RuCu₂ (space group P3̄m1, no. 164), fixed NiCu₂ cell / BLYP / calculated band gap 0.00 eV
Ag₆Pd (space group R3̄, no. 148) / DFT-LDA / elastic stiffness coefficient c33 240.4 GPa / elastic stiffness coefficient c44 36.09 GPa / ν (Hill average) 0.369 / longitudinal sound velocity v_l (polycrystalline) 4.259 km/s / aggregate shear-wave velocity V_S 1.938 km/s / θ_D from the mean sound velocity 259.2 K
Bi₂Se₂Te (space group I4/mmm, no. 139) / DFT (PBEsol) / atomic volume 29.4 Å³/atom [lab value: Bi2Se2Te (R-3m): volume = 29.43 Å³/atom (diffraction)]
Pb3SnSeTe2S (space group Pmm2), +1.6% biaxial strain in the (001) plane, other dimensions held / DFT (PBEsol) / E_strain 5.065 meV per atom / mean in-plane stress σ_∥ (positive = tensile) 1.691 GPa
AuSnBi (space group R-3m) / r2SCAN+rVV10 / enthalpy of formation 0.06 eV per atom
Ir7In (space group Fm-3m) / HSE06 hybrid DFT / enthalpy of formation 0.01 eV per atom
Ta₃NbMo₂ (space group I4/mmm, no. 139), I4/mmm site ordering, fraction of unlike pairs = 56% / TM / density of states within about 0.4 eV of the Fermi energy 1.002 states/eV per atom / relative energy E_rel (reference: P4/mmm ordering) 9.723 meV per atom
Cu2GeSn3O6 (space group Cm) / HSE06 hybrid DFT / average Cu-site bond length (4 nearest neighbors) 2.263 Å